Simulation summary

PBEsol gives Hf2InC MAX phase (space group P63/mmc) (at 16 GPa) a resistivity from phonons at 300 K (in the basal plane) of 7.745 μΩ cm, a resistivity from phonons at 300 K (along c) of 35.43 μΩ cm, an electron-phonon coupling constant λ of 0.153 and an electrons' mean free path at 300 K of 17.52 nm. As measured, Hf2InC (P63/mmc) at ambient pressure has a resistivity of 20 μΩ cm (polycrystal, 295 K) and a resistivity of 19 μΩ cm (300 K).